First-principles data

Q: What does HISS+SOC give for a (010)-oriented BaPbHgO₂Br₂ surface (space group Cm) (t_film = 6.2 Å)?
A: The ionisation energy is 6.4 eV.

Q: What does DFT (PBEsol) give for a (11-20)-oriented Y₃PdAg₂ surface (space group P-3m1) (t_film = 10.0 Å)?
A: The DOS near EF (about ±0.2 eV) is 0.844 states/eV per atom.

Q: What does CHGNet 0.3.0 (machine-learned potential) give for the (100) surface of ZrIn3 (space group I4/mmm) (8.4 Å film)?
A: The specific surface energy is 0.5 J/m^2.

Task: estimate the HSE06+D3(BJ) result for a free-standing 2D crystal of PVS₄ (space group C2/m) (2L) (remark: doubtful).
Answer: ionisation energy 6.3 eV

Task: estimate the hybrid DFT (HSE06) result for a (110)-oriented Zr₈C₃N₂ surface (space group C2/m) (t_film = 5.6 Å).
Answer: E_vac − EF 3.2 eV

Task: estimate the PBEsol+SOC result for a neutral Sb(Br) center in Sr₃SbBr₃ (space group Pm-3m) (28-atom simulation cell) (remark: doubtful: the moment doesn't fit the electron count, so bands are partly filled on this k-mesh).
Answer: total magnetization of the cell 1.77 Bohr magnetons, maximum atom-resolved spin moment 0.421 Bohr magnetons and largest absolute orbital contribution to an atom's magnetic moment 0.123 Bohr magnetons

Task: estimate the hybrid DFT (HSE06) result for a (11-20)-oriented UCu₂P₂ surface (space group P-3m1) (t_film = 5.8 Å) (remark: doubtful).
Answer: electron affinity 3.6 eV

Q: What does rev-vdW-DF2 give for Hf₃TiSe₈ (space group R-3m)?
A: The calculated E_gap is 0.0 eV.

Q: What does DFT-LDA give for a P(N) center in Ti₇GaN₂ (space group Fm-3m) (1 in every 8 substituted) (remark: doubtful: it includes the strain energy of another functional's geometry)?
A: The substitutional energy is 4.6 eV.

Task: estimate the DFT (PBEsol) result for Zr₄ZnGa (space group P4/mcc).
Answer: DOS near EF (about ±0.4 eV) 1.094 states/eV per atom

Experimentally, PdSeO3 (P21/m) has a volume of 15.14 Å³/atom (193 K, diffraction).
Q: What does DFT-LDA give for PdSeO₃ (space group P2₁/m)?
A: The mean atomic volume is 14 Å³/atom.

Task: estimate the mTASK result for ThIrBi (space group F-43m).
Answer: calculated E_gap 0.0 eV

Q: What does optB86b-vdW give for an In(Sn) center in CaLaPt₄Sn₂ (space group P-6m2) (1 in every 8 substituted)?
A: The DOS near EF (about ±0.4 eV) is 0.499 states/eV per atom.

Q: What does hybrid DFT (HSE06) give for an In(Sn) center in La₆SnBi (space group P4/mmm) (1 in every 4 substituted)?
A: The substitutional energy is 0.7 eV.

Q: What does HSE06+D3(BJ) give for a Lu(Ta) center (site 2 of 2) in 4Hb-TaSe₂ (space group P6₃/mmc) (1 in every 12 substituted)?
A: The substitutional energy is -0.6 eV.

Task: estimate the r2SCAN+D3(BJ)+SOC result for a (11-20)-oriented La₂PdAgGe₂ surface (space group P-6m2) (t_film = 4.4 Å) (remark: doubtful: it includes the strain energy of another functional's geometry).
Answer: specific surface energy 1.3 J/m^2